Calculated properties

Task: estimate the PET-MAD-S 1.6 (machine-learned potential) result for rock-salt BaS (Fm-3m) (uniaxial strain ∥ [001]: -1%).
Answer: cell volume per atom 33 Å³ per atom
Measurements on unstrained BaS (Fm-3m) find a volume of 32.58 Å³/atom (diffraction).

Task: estimate the PBE result for Ni4In3Al3 (P2/m) (uniaxial strain ∥ [100]: +1.2%).
Answer: cell volume per atom 16 Å³ per atom